{"formula": "nickel palladium bromide (Ni2PdBr6)", "sg": "P2/m, no. 10", "xc": "r²SCAN+rVV10", "average volume per atom [Å3/atom]": 24.8}
{"formula": "cesium cadmium fluoride (Cs3Cd2F7)", "sg": "P4/mmm, no. 123", "xc": "r²SCAN+rVV10", "average volume per atom [Å3/atom]": 19.4}
{"formula": "cobalt scandium telluride (CoScTe)", "sg": "F-43m, no. 216", "xc": "r²SCAN+rVV10", "average volume per atom [Å3/atom]": 18.0}
{"formula": "titanium iron hydride (TiFeH3)", "sg": "Cmcm, no. 63", "xc": "DFT (r2SCAN)", "average volume per atom [Å3/atom]": 6.9}
{"formula": "strontium manganese oxide (Sr7Mn2O11)", "sg": "I4/mmm, no. 139", "xc": "DFT (r2SCAN)", "average volume per atom [Å3/atom]": 14.2}
{"formula": "Sr2MnTeO6", "sg": "P21/c", "xc": "r²SCAN+U", "average volume per atom [Å3/atom]": 13.0}
{"formula": "SmS (samarium monosulfide)", "sg": "Fm-3m, no. 225", "experimental value": "volume 23.15 Å³/atom (diffraction)", "xc": "DFT (PBE)", "average volume per atom [Å3/atom]": 22.7}
{"formula": "ScF3", "sg": "Pm-3m", "experimental value": "volume 16.15 Å³/atom (300 K, diffraction)", "xc": "DFT (r2SCAN)", "average volume per atom [Å3/atom]": 16.5}
{"formula": "SrLaAuO4", "sg": "I4mm", "xc": "hybrid DFT (HSE06)", "average volume per atom [Å3/atom]": 15.5}
{"formula": "niobium vanadium chloride (NbV2Cl6)", "sg": "P-31c, no. 163", "xc": "r²SCAN+U+rVV10", "average volume per atom [Å3/atom]": 21.7}
{"formula": "lutetium ruthenium silicide (Lu2Ru3Si)", "sg": "R-3m, no. 166", "xc": "DFT (r2SCAN)", "average volume per atom [Å3/atom]": 16.8}
{"formula": "lithium rhodium osmium oxide (Li4RhOsO6)", "sg": "C2/m, no. 12", "xc": "DFT (r2SCAN)", "average volume per atom [Å3/atom]": 8.9}
{"formula": "cesium cadmium telluride (CsCd2Te3)", "sg": "P4_2/mmc, no. 131", "xc": "r²SCAN+rVV10", "average volume per atom [Å3/atom]": 38.2}
{"formula": "Cu3PdNbS4", "sg": "P-42m", "xc": "DFT (PBE)", "average volume per atom [Å3/atom]": 18.6}
{"formula": "titanium vanadium zinc antimonide (Ti2V3ZnSb3)", "sg": "P6_3/mcm, no. 193", "xc": "DFT (PBE)", "average volume per atom [Å3/atom]": 16.8}
{"formula": "CrTaCl7", "sg": "P42/mmc", "xc": "r²SCAN+rVV10", "average volume per atom [Å3/atom]": 27.0}
{"formula": "NaVN2", "sg": "R-3m", "xc": "DFT (r2SCAN)", "average volume per atom [Å3/atom]": 10.2}
{"formula": "Nb4SiTe4", "sg": "Ibam, no. 72", "xc": "r²SCAN+rVV10", "average volume per atom [Å3/atom]": 26.4}
{"formula": "rubidium telluride (Rb2Te3)", "sg": "Pnma, no. 62", "experimental value": "volume 40.83 Å³/atom (diffraction)", "xc": "r²SCAN+rVV10", "average volume per atom [Å3/atom]": 40.0}
{"formula": "LuRuRhSn", "sg": "F-43m", "xc": "DFT (r2SCAN)", "average volume per atom [Å3/atom]": 17.1}
{"formula": "Ba2MgCd3Bi4", "sg": "P-4m2", "xc": "DFT (PBE)", "average volume per atom [Å3/atom]": 33.3}
{"formula": "cesium neptunium oxide (Cs2Np2O7)", "sg": "I4/mmm, no. 139", "xc": "DFT (r2SCAN)", "average volume per atom [Å3/atom]": 19.2}
{"formula": "Cs3Au3SbAs", "sg": "R-3m", "xc": "r²SCAN+rVV10", "average volume per atom [Å3/atom]": 34.3}
{"formula": "hafnium iridium germanide (Hf2IrGe)", "sg": "Pmn2_1, no. 31", "xc": "DFT (r2SCAN)", "average volume per atom [Å3/atom]": 18.4}
{"formula": "orthorhombic barium cerate", "sg": "Pnma, no. 62", "case": "NM calculation", "experimental value": "BaCeO3 (Pnma): volume 17.11 Å³/atom (diffraction)", "xc": "DFT (r2SCAN)", "average volume per atom [Å3/atom]": 17.1}
{"formula": "sodium beryllium phosphide (NaBeP)", "sg": "P4/nmm, no. 129", "xc": "hybrid DFT (HSE06)", "average volume per atom [Å3/atom]": 15.7}
{"formula": "rubidium silver zirconium sulfide (Rb2Ag2ZrS4)", "sg": "C222, no. 21", "xc": "r²SCAN+rVV10", "average volume per atom [Å3/atom]": 26.9}
{"formula": "potassium bismuth iron oxide (KBiFe2O5)", "sg": "C2/c, no. 15", "xc": "r²SCAN+U", "average volume per atom [Å3/atom]": 15.0}
{"formula": "NbSe2 (niobium diselenide)", "sg": "P6_3/mmc, no. 194", "experimental value": "volume 21.44 Å³/atom (diffraction)", "xc": "vdW-DF-cx", "average volume per atom [Å3/atom]": 21.0}
{"formula": "Na3TlF6", "sg": "C2/m", "xc": "DFT (r2SCAN)", "average volume per atom [Å3/atom]": 15.5}
{"formula": "lithium rhodium titanium oxide (LiRhTiO4)", "sg": "Pmc2_1, no. 26", "xc": "DFT (r2SCAN)", "average volume per atom [Å3/atom]": 10.3}
{"formula": "RbO3 (rubidium ozonide)", "sg": "I4/mcm, no. 140", "xc": "DFT (r2SCAN)", "average volume per atom [Å3/atom]": 18.8}